| Crystal | Space group | Functional | Remark | Result | measured |
|---|---|---|---|---|---|
| Na2O | Fm-3m | r²SCAN | - | K0 53 GPa | bulk modulus = 55.6 GPa (synchrotron powder X-ray diffraction in a diamond anvil cell) |
| Ag2F15V2 | C2/m, #12 | r2SCAN+U | the magnetic order is undecided | largest atomic magnetic moment 0.58 μ_B; saturation magnetization 0.04 T; E(lowest non-FM order) − E(FM) 0.0 meV per magnetic atom | - |
| C2Na2O4 | Immm, #71 | PBE0 | - | net spin moment 0.00 μ_B/atom | - |
| Ag17Te2 | P-1, #2 | r2SCAN+rVV10 | - | net spin moment 0.00 μ_B/atom | - |
| F6LiRb2Y | Fm-3m, #225 | PBE | - | mean atomic volume 16.4 Å^3/atom | - |
| NTeU | P4/nmm, #129 | PBE | - | formation energy per atom -1.20 eV/atom | - |
| B2Co2Y | I4/mmm, #139 | r²SCAN | - | formation energy per atom -0.53 eV/atom | - |
| Cr2F5 | P-1, #2 | r²SCAN | - | net spin moment 0.00 μ_B/atom | - |
| N2SiSr | Pna21, #33 | r²SCAN | - | calculated VBM–CBM gap 3.56 eV | N2SiSr (P21/c): band gap = 4.2 eV (powder, diffuse reflectance) |
| Nb3O13V3 | Cm, #8 | r²SCAN | - | net spin moment 0.00 μ_B/atom | - |
| BrCl4Rb2Sb | I4mm, #107 | HSE06 | - | calculated VBM–CBM gap 3.90 eV | - |
| Li2N2Th | P-3m1, #164 | PBEsol, harmonic | - | PBEsol frequency of the lowest zone-center optical mode (imaginary given as negative) 227 cm⁻¹; GGA-PBEsol frequency of the top Gamma-point phonon excluding the LO shift 536 cm⁻¹; PBEsol-calculated frequency of the lowest-lying cell-doubling phonon (negative for an unstable mode) 56 cm⁻¹; largest imaginary phonon frequency from PBEsol (shown as negative, 0 if none) -61 cm⁻¹; highest phonon frequency calculated with PBEsol 650 cm⁻¹ | - |